Simulation summary

Ba₂TaSnO₆ in P4/mmm, no. 123 by MACE-MPA-0 (machine-learned potential) => G_VRH 71.52 GPa, Hill-averaged Young's modulus 173.1 GPa, elastic constant C11 222.8 GPa, elastic constant C12 56.97 GPa, elastic constant C13 46.64 GPa, elastic constant C33 161.2 GPa
Cd7HgSe6Te2 in Amm2 by PET-OMAD-S (machine-learned potential) => G_VRH 14.17 GPa, Hill-averaged Young's modulus 38.70 GPa
cubic perovskite BaZrO₃ by DFT-PBEsol => G_VRH 98.28 GPa, Hill-averaged Young's modulus 245.6 GPa, elastic constant C11 325.8 GPa, elastic constant C12 82.29 GPa, elastic constant C44 85.14 GPa; vs experiment: shear modulus = 103 GPa (cubic perovskite), Young's modulus = 243 GPa
SnWO₅ in Pmm2, no. 25 by CHGNet 0.3.0 (machine-learned potential) (remark: doubtful) => G_VRH 75.07 GPa, Hill-averaged Young's modulus 193.8 GPa, Poisson's ratio from the Hill-averaged bulk and shear moduli 0.290, polycrystalline P-wave velocity 6.070 km/s, polycrystalline transverse sound velocity 3.299 km/s, θD from elastic constants 464.1 K